Within PBEsol, Bi-IV (Cmce) (+4.5% uniaxial strain along [001]) is found to have a longest center-to-vertex distance in the Bi coordination polyhedron of 3.636 Å and a mean transverse strain ε_trans of -1.592 %.
Experimentally, SrTiO3 (cubic perovskite) has a band gap of 3.25 eV (indirect). Within evGW@r²SCAN, SrTiO3 (Imma) is found to have a theoretical electronic band gap of 4.04 eV.
Hf4SnS8Te2 (P3m1) was studied in rVV10, where its E_form equals -1.29 eV per atom.
Within r²SCAN+D3(BJ), sulfur (Pnnm) is found to have a hole conductivity effective mass (directional harmonic mean) of 1.134 m₀.
Within SevenNet-0+D3(BJ) (machine-learned potential), Zr2SnSiO8 (Imm2) is found to have a cell volume per atom of 11.6 Å³/atom.
In5N2Sb3 (Immm) was studied in r2SCAN (remark: doubtful: the cells may differ in a second way, such as a distortion that only some of them made, so their differences needn't come from the stated change), where its density of electronic states g(E) within roughly 0.2 eV on either side of the Fermi level equals 0.233 states/eV per atom.
When HfGeO4 (I41/a) is measured, the bulk modulus is 242 GPa (high-pressure angle-dispersive powder X-ray diffraction). hafnium germanate (I-4m2) (keeping the TiGeO4 lattice) was studied in PBEsol, where its K_0 equals 284 GPa.
Ni2Zn (Immm) was studied in HSE06, where its theoretical electronic band gap equals 0.00 eV.
CdAl4As2P2S (Pm) (+1.5% biaxial strain in the (001) plane) was studied in HSE06, where its cell length a equals 6.967 Å, its lattice constant b equals 4.023 Å, its cell length c equals 16.38 Å, its density equals 3.392 g cm⁻³, its mean distance to the closest neighbouring atom equals 2.401 Å and its shortest As–X distance (X in the first shell) equals 2.450 Å.
Hf6NiGa2 (P-62m) was studied in SOGGA, where its E_form equals -0.43 eV per atom.
CO2 (R-3c) was studied in r²SCAN+rVV10, where its E_form equals -1.40 eV per atom.
Within r2SCAN, ordered Ta0.25Nb0.75Au2 (Immm) is found to have a cell volume per atom of 17.2 Å³/atom.
V2Cr4C3N3 (P3m1) was studied in r2SCAN, where its K_0 equals 355 GPa.
ScMnO3 (P21/c) was studied in r2SCAN (remark: not the ground state), where its net magnetic moment μ equals 0.80 μ_B/atom.
Within r²SCAN+SOC, Ti4CdSiC2 (P-6m2) is found to have a density of electronic states g(E) within roughly 0.2 eV on either side of the Fermi level of 0.399 states/eV per atom.
eriochalcite (H4CuO2Cl2) (P = 5 GPa) was studied in r²SCAN+rVV10, where its maximum atom-resolved spin moment equals 0.663 μ_B.